Computed values

MnSc2S3 in Immm, no. 71; revPBE (remark: not the ground state); mean density of states in a window of roughly ±0.4 eV centred on EF: 0.499 states/eV per atom; spin polarization ratio near the Fermi energy: -19.88 %; largest local spin magnetic moment μ_spin: 3.854 μ_B
(11-20)-oriented wurtzite BP surface in P63mc, no. 186, slab thickness = 7.9 Å; DFT (LDA); average nearest-neighbor distance: 1.891 Å; slab thickness d between the centres of the outermost atoms: 6.443 Å; separation of the closest pair of atoms: 1.844 Å
HfTaAlC in P-3m1, Zn substituting for Al, 1 in 8; DFT-PBE; a: 3.188 Å; c: 14.14 Å; avg. dopant–NN distance (12 neighbors): 3.063 Å; atomic volume change ΔΩ/Ω0: 0.141 %
Pt2SiGe in Pmc21, no. 26; PET-OMat-S (machine-learned potential); frequency of the highest optical mode at Γ in the computed cell: 369.1 1/cm; energy relative to the composition-weighted average of PtSi and PtGe in their Pnma forms: 18.41 meV atom⁻¹
NbTaN2 in P-6m2, no. 187; DFT-PBE; G_VRH: 228.2 GPa; Hill Young's modulus EH: 555.3 GPa; elastic modulus C11: 603.1 GPa; elastic modulus C12: 201.9 GPa; elastic modulus C13: 138.3 GPa; elastic modulus C33: 786.0 GPa
CuAgI2 in P3m1, no. 156; DFT-r2SCAN; V/N: 31.1 Å³ per atom
α-LiBO2; DFT-r2SCAN; a: 5.834 Å; b-axis length: 4.357 Å; c: 6.370 Å; vs measured: a = 5.853, b = 4.346 Å (monoclinic, infinite BO2 chains, single crystal, P2_1/c setting, single-crystal XRD, on the paper's own axes)
MoGeSi in I4mm, no. 107, neutral antisite germanium on the silicon sublattice, 27-atom supercell, elemental reference states; DFT-PBEsol; defect formation energy: 0.53 eV
AlGaNAs in P3m1, no. 156, neutral vacancy on the nitrogen sublattice (next to 1 Al and 3 Ga), 32-atom supercell, elemental reference states; DFT-PBEsol; defect formation energy: 2.68 eV
Mo2Re in Fmmm, (001) surface, 13.2 Å film; PET-OMat-S (machine-learned potential); surface energy σ: 2.81 J/m^2
Al6NbTa in P4/mmm, no. 123, mercury on the aluminum site (next to 8 Al and 4 Ta), 1 of 24 replaced; DFT-PBEsol; mean density of states in a window of roughly ±0.4 eV centred on EF: 0.206 states/eV per atom
(100)-oriented WMgSr2O6 surface in I4/m, no. 87, slab thickness = 11.0 Å; CHGNet 0.3.0 (machine-learned potential); surface energy σ: 1.14 J/m^2